Calculations on Ba2InSbSe5 [Cmc2_1] with SCAN yield a calculated band gap of 1.08 eV. Measurements on it find an optical gap of 1.92 eV (at an unstated temperature).
With hybrid DFT (HSE06), we obtain for K2CuIn3Se6 [C2/c] (on the r2SCAN+rVV10 structure) a calculated band gap of 1.83 eV.
Calculations on tin(IV) fluoride (SnF4) [I4/mmm] with RPBE (remark: it relaxed far from the starting structure) yield a calculated band gap of 3.55 eV.
Calculations on gamma-copper(I) chloride with optB86b-vdW yield a calculated band gap of 0.58 eV. Experimentally, it has a band gap of 3.4 eV (direct).
Calculations on CsCeCdSe3 [Cmcm] with r²SCANh yield a calculated band gap of 2.72 eV. Experiment gives it a band gap of 2.4 eV (orthorhombic).
With r²SCANh, we obtain for monazite neodymium phosphate (remark: 4f levels left out) a calculated band gap of 7.29 eV.
Calculations on cobalt titanate (CoTiO3) [R-3] with B3LYP yield a calculated band gap of 3.90 eV. As measured, it has a band gap of 2.2 eV.
Calculations on monazite-type strontium chromate (at the r²SCAN equilibrium geometry) with an optimally tuned hybrid with spin-orbit coupling yield a calculated band gap of 5.09 eV. Experiment gives SrCrO4 (P21/c) a band gap of 2.44 eV (powder, UV-visible diffuse reflectance).
With HSE06+D3, we obtain for rock-salt scandium nitride [Fm-3m] a calculated band gap of 0.84 eV. In experiments on it, the band gap is 0.9 eV.
Calculations on ottemannite tin sesquisulfide [Pnma] with rev-vdW-DF2 yield a calculated band gap of 0.49 eV. In experiments on it, the band gap is 1.1 eV (single crystal, XPS and inverse photoemission).
Calculations on vacancy-ordered double perovskite cesium hexabromostannate (geometry: r2SCAN-rVV10) with DD-r²SCANH with spin-orbit coupling yield a calculated band gap of 3.48 eV.
Calculations on matlockite-type BaClF [P4/nmm] with r²SCANh yield a calculated band gap of 6.72 eV.
Calculations on NaCl-type potassium bromide (geometry: r2SCAN-rVV10) with PBE0 yield a calculated band gap of 6.40 eV. Experiment gives it a band gap of 7.5 eV (rock-salt, approximate).
With B3LYP, we obtain for CdSc2S4 thiospinel (at the r²SCAN equilibrium geometry) a calculated band gap of 2.32 eV. When it is measured, the optical gap is 2.3 eV (spinel, optical absorption).
Calculations on cadmium chloride (CdCl2) [R-3m] (geometry: r2SCAN-rVV10) with PBE0 yield a calculated band gap of 5.64 eV. In the lab, CdCl2 (R-3m) shows a band gap of 6.4 eV (single crystal, near-normal-incidence reflectance).
Calculations on Cs2PdSe8 [I4_1/acd] (geometry: r2SCAN-rVV10) with an optimally tuned hybrid with r²SCAN's spin-orbit coupling yield a calculated band gap of 2.47 eV.
With DFT (r2SCAN), we obtain for FeTe2O5Br [P2_1/c] a calculated band gap of 1.68 eV.
Calculations on wolframite-type zinc tungstate with vdW-DF-cx yield a calculated band gap of 2.84 eV.
With PBE0, we obtain for corundum-type Mg4Ta2O9 [P-3c1] a calculated band gap of 6.79 eV.
With B3LYP, we obtain for Cs3Cu2I5 [Pnma] (geometry: r2SCAN-rVV10) a calculated band gap of 4.20 eV. Measurements on it find an optical gap of 4.1 eV (300 K, lowest peak of the photoluminescence excitation spectrum).
With HSE06+D3, we obtain for M-type hexaferrite SrFe12O19 (remark: D3 may have made this false) a calculated band gap of 2.64 eV. When it is measured, the smallest direct gap is 1.7 eV.
With PBEsol-1/2, we obtain for KIn(TeO3)2 [Pnma] (on the r2SCAN structure) a calculated band gap of 4.09 eV.
Calculations on thorium oxysulfide (ThOS) [P4/nmm] with HSEsol yield a calculated band gap of 1.83 eV. In experiments on it, the optical gap is 2.22 eV (at an unstated temperature, by optical absorption, on a single crystal).
Calculations on YMnO3 [P63cm] with r²SCAN0 yield a calculated band gap of 3.75 eV. When YMnO3 (P63cm) is measured, the optical gap is 1.35 eV (powder, absorption edge).
Calculations on anosovite-type tantalum(V) nitride (at the r²SCAN equilibrium geometry) with r²SCAN with spin-orbit coupling yield a calculated band gap of 1.61 eV.
Calculations on 1T-titanium disulfide with HSEsol yield a calculated band gap of 0.47 eV. As measured, it has a band gap of 0.17 eV (1T).
Calculations on ZnSc2S4 thiospinel (at the r²SCAN equilibrium geometry) with HSE06 with spin-orbit coupling yield a calculated band gap of 1.53 eV. Experimentally, it has a band gap of 2.07 eV (powder, diffuse reflectance).
Calculations on marcasite-type ruthenium diarsenide (at the r²SCAN equilibrium geometry) with G0W0 from r²SCAN, plus r²SCAN's shift by spin-orbit coupling yield a calculated band gap of 0.86 eV. In experiments on it, the optical gap is 0.8 eV (300 K, direct, approximate).
Calculations on Pb2VO2(SeO3)2Cl [P21] with HSE06, corrected for spin-orbit coupling yield a calculated band gap of 2.71 eV. Measurements on Pb2VO2(SeO3)2Cl (monoclinic) find a band gap of 2.41 eV.
Calculations on BaLa2In2S7 [Pbam] (on the r2SCAN structure) with G0W0 from r²SCAN yield a calculated band gap of 2.60 eV.
Calculations on ilmenite-type manganese titanate with r²SCAN+rVV10 yield a calculated band gap of 1.86 eV.
With HSE06, corrected for spin-orbit coupling, we obtain for marcasite-type ruthenium diantimonide [Pnnm] a calculated band gap of 0.52 eV. Experiment gives it a band gap of 0.29 eV (marcasite, single crystal, electrical resistivity).